Simulation summary

tetragonal TiFe3Tl2 (P4/mmm, no. 123) | PBEsol | formation enthalpy 0.26 eV/atom
monoclinic Eu2CN2Cl2 (C2/m, no. 12) | MACE-MPA-0 (machine-learned potential) | cell volume per atom 20.7 Å3/atom; vs expt.: volume 20.79 Å³/atom (diffraction)